Simulation summary

Q: What does PBE give for Rh2O3(II)-type In2O3 (-1.5% biaxial strain in the (100) plane, other dimensions held) (remark: doubtful)?
A: The mh* (harmonic average over directions) is 2.144 m_e and the total energy per atom referenced to zero strain is 7.275 meV/atom.

Q: What does LDA give for a sheet of InScSTe2 (-2% biaxial strain in its plane) (remark: doubtful)?
A: The ionization potential is 4.75 eV.

Task: estimate the rev-vdW-DF2 result for Ge2In2Te5 (P-3m1).
Answer: E_f -0.17 eV atom⁻¹

Task: estimate the rigid-ion Morse (force field) result for SrCaTi2O6 (I-42m) (-4.5% biaxial strain in the (001) plane).
Answer: total energy per atom referenced to zero strain 42.22 meV/atom and average of the two in-plane principal stresses (tension taken as positive) -13.68 GPa

Task: estimate the GW (G₀W₀@PBEsol) result for Na3OCl (Pm-3m) (+2% biaxial strain in the (001) plane).
Answer: calculated E_gap 4.24 eV

Task: estimate the B3LYP result for In3GaTe2Se2 (P3m1).
Answer: calculated E_gap 1.00 eV

Q: What does LDA+SOC give for a sheet of Ge2SeTe (remark: doubtful)?
A: The electron effective mass is 0.54 m_e.

Task: estimate the r2SCAN result for CsNa2NiF5 (P4/mbm).
Answer: highest spin magnetic moment among all atomic sites 1.720 μB

Q: What does PBEsol give for IrMoO5 (Pmma) (+1.2% shear strain between [001] and [010])?
A: The density of states within about 0.4 eV of the Fermi energy is 0.362 states/eV per atom, the total energy per atom referenced to zero strain is 0.347 meV/atom and the σ_shear is 0.816 GPa.

Q: What does PBEsol give for Pt2In (P63/mmc) (at 20 GPa)?
A: The density of states within about 0.2 eV of the Fermi energy is 0.281 states/eV per atom.

Task: estimate the MACE-MPA-0 (machine-learned potential) result for MoVSe4 (Pc).
Answer: E_f -0.36 eV atom⁻¹

Q: What does LDA give for Ru2AsSe (Pmm2) (remark: without LO-TO splitting)?
A: The maximum zone-center phonon frequency (no LO-TO splitting) is 288 cm-1.

Task: estimate the PBE result for TiSi (Cmmm).
Answer: softest optical mode frequency at q = 0 (negative if unstable) 130.1 cm-1

Q: What does PET-OMat-S+D3(BJ) (machine-learned potential) give for In2Al2BAs5 (Cm)?
A: The volume is 22.7 A^3/atom.

Task: estimate the PBEsol result for W3MoGeSi7 (Imm2) (+1.2% biaxial strain in the (001) plane).
Answer: maximum first-shell bond length around tungsten 2.672 angstrom and (001) out-of-plane strain -0.418 %

Task: estimate the LDA result for TaWAl6 (P4/mmm).
Answer: density of states within about 0.2 eV of the Fermi energy 0.462 states/eV per atom

Task: estimate the PBE+D3(BJ) result for AlB5N5P (Cm) (+1.5% shear strain between [100] and [010]).
Answer: average nearest-neighbour interatomic distance 1.517 angstrom, minimum first-shell coordination distance d_min of N 1.430 angstrom and maximum first-shell bond length around nitrogen 1.475 angstrom

Task: estimate the r2SCAN result for HfTiC2 (P4/mmm).
Answer: density of states within about 0.2 eV of the Fermi energy 0.126 states/eV per atom

Task: estimate the PBEsol result for Ba2ZrTiO6 (Fm-3m) (-3.6% uniaxial strain along [001], other dimensions held).
Answer: average nearest-neighbour interatomic distance 2.133 angstrom, minimum first-shell coordination distance d_min of Ti 1.901 angstrom and maximum first-shell bond length around titanium 1.983 angstrom

Q: What does PBEsol give for SnSiC2 (R3m) (+0.8% biaxial strain in the (0001) plane)?
A: The calculated E_gap is 0.94 eV.

Q: What does PBEsol give for MnFeCoNi9 (Amm2)?
A: The volume is 10.6 A^3/atom.

Task: estimate the CHGNet 0.3.0 (machine-learned potential) result for La2ScAlO6 (P4/mmm) (remark: without LO-TO splitting).
Answer: maximum zone-center phonon frequency (no LO-TO splitting) 713 cm-1

Q: What does GLLB-SC give for erniggliite (Tl2As2SnS6) (+2.4% biaxial strain in the (0001) plane)?
A: The electron effective mass is 0.40 m_e.

Q: What does SCAN give for Si2CGe (P-4m2) (+1% biaxial strain in the (001) plane)?
A: The density of states within about 0.2 eV of the Fermi energy is 0.136 states/eV per atom.

Task: estimate the PET-OMat-S (machine-learned potential) result for Ni6SiSe2 (I4mm).
Answer: E_f -0.32 eV atom⁻¹

Q: What does PBEsol give for NbRh (P4/mmm)?
A: The volume is 15.3 A^3/atom.
Experiment gives it a volume of 15.38 Å³/atom (diffraction).

Task: estimate the PBE result for a two-dimensional crystal of NiO.
Answer: net magnetization 0.55 μB/atom

Task: estimate the r2SCAN result for CuSn (P63/mmc) (on the lattice of AuSn).
Answer: softest optical mode frequency at q = 0 (negative if unstable) 45.81 cm-1

Q: What does PBEsol give for ScAg4 (I4/m)?
A: The N(EF) is 0.357 states/eV per atom.

Q: What does MACE-MPA-0 (machine-learned potential) give for LuMn4Al8 (I4/mmm) (at 4 GPa)?
A: The volume is 14.3 A^3/atom.

Task: estimate the HSE06 result for BaPbRu2O6 (P4/nbm).
Answer: net magnetization 0.40 μB/atom

Q: What does PBEsol give for thortveitite-type In2Ge2O7 (+3% biaxial strain in the (001) plane, other dimensions held)?
A: The average of the two in-plane principal stresses (tension taken as positive) is 8.312 GPa.